Computed values

FeI2, two-dimensional structure / GGA-PBE / magnetization M 1.33 μ_B/atom
rocksalt InAs (Fm-3m, no. 225) / SevenNet-l3i5 (machine-learned potential) / longitudinal sound velocity v_l (polycrystalline) 3.624 km s⁻¹ / transverse elastic wave velocity in the polycrystal 1.805 km s⁻¹ / Debye temperature from elastic constants 209.5 K [expt.: InAs (F-43m): longitudinal speed of sound 4.2 km/s, transverse speed of sound 2.35 km/s; InAs (zinc blende, F-43m): Debye temperature 247 K]
GaAlN2 (Pm) / PET-OMat-S (machine-learned potential) / ΔE_f -0.64 eV atom⁻¹
TaNb3P4 (P1) / HSEsol (remark: doubtful: the step to a band edge, which was taken from another method's bands, may not hold here) / computed bandgap 0.00 eV
FeCoB2 (P21/m) / GGA-PBE (remark: doubtful: it includes the strain energy of another functional's geometry) / ΔE_f -0.37 eV atom⁻¹
orthorhombic Ni3Cu3Al2 (Pmm2, no. 25) / r2SCAN+rVV10 (remark: doubtful: it includes the strain energy of another functional's geometry) / ΔE_f -0.31 eV atom⁻¹
Y3NbO7 (Cmcm) / GGA-PBE / harmonic mean of the directional hole effective masses 2.006 m0
fluorite-type PtGa2 (Fm-3m, no. 225) / WC / mean atomic volume 17.4 Å³/atom [expt.: volume 17.21 Å³/atom (diffraction)]
rutile IrO2 / GGA-PBE / mean atomic volume 10.9 Å³/atom [expt.: volume 10.68 Å³/atom (diffraction)]
SrCaZr2O6 (P4/mmm) / SevenNet-0 (machine-learned potential) / ΔE_f -3.16 eV atom⁻¹
monoclinic RbKDy2S4 (C2/m, no. 12) / HSE / magnetization M 1.25 μ_B/atom
GeSn4S2Te3 (I4mm), at 1 GPa / PET-OMAD-S (machine-learned potential) / mean atomic volume 26.7 Å³/atom
cubic BaSnO3 (Pm-3m, no. 221), (111) plane strained biaxially by +1.5% / r²SCAN / mean atomic volume 14.4 Å³/atom [expt.: unstrained BaSnO3 (Pm-3m): volume 13.87 Å³/atom (diffraction)]
Rb4PdPtC4 (C2/m) / HSE06@PBE / computed direct band gap 2.225 eV
monoclinic Ir8GeSi7 (Cm, no. 8), same cell size and shape as Ni8GeSi7 / GGA-PBEsol / mean nearest-neighbor separation 2.285 Å / mean bond length between the Ir site and its 10 nearest neighbours 2.492 Å
Ba3SnTi2O9 (Cmm2) / GGA-PBE (remark: doubtful) / harmonic mean of the directional hole effective masses 1.104 m0
wurtzite InP (P63mc), +4.5% uniaxial strain along [0001] / r²SCAN / electron band mass 0.06 m0 [expt.: InP (P63mc): electron mass 0.078 m_e (nanostructure, along c, magneto-photoluminescence up to 29 T)]
CuPt-ordered InGaSb2 / GGA-PBEsol / lattice parameter a 4.467 Å / unit cell dimension c 21.93 Å / mass per unit volume 5.628 g/cm^3 / mean nearest-neighbor separation 2.693 Å / shortest center-to-vertex distance in the In coordination polyhedron 2.777 Å / longest In–X distance (X = first-shell neighbor) 2.818 Å
ScGaN2 (R-3m) / GGA-PBE / computed direct band gap 2.629 eV
hexagonal Mg5Co9P7 (P-6, no. 174), uniaxial strain ε = -1% along [0001] / GGA-PBEsol / lattice parameter a 9.120 Å / unit cell dimension c 3.535 Å / mass per unit volume 5.666 g/cm^3 / mean nearest-neighbor separation 2.275 Å / shortest center-to-vertex distance in the Mg coordination polyhedron 2.471 Å / longest Mg–X distance (X = first-shell neighbor) 3.162 Å
orthorhombic CoNiGeSi (Pmn2_1, no. 31), uniaxial strain ε = -1.5% along [100] / GGA-PBE / longest Si–X distance (X = first-shell neighbor) 2.725 Å
hexagonal InAlTe3 (P6_3/mmc, no. 194) / GGA-PBE (remark: without LO-TO splitting) / top zone-centre optical mode 291 cm⁻¹
Eu2STe (P4/mmm) / r²SCAN / magnetization M 3.50 μ_B/atom
rhombohedral VAlO3 (R32, no. 155) / MACE-MPA-0 (machine-learned potential) (remark: without LO-TO splitting) / top zone-centre optical mode 705 cm⁻¹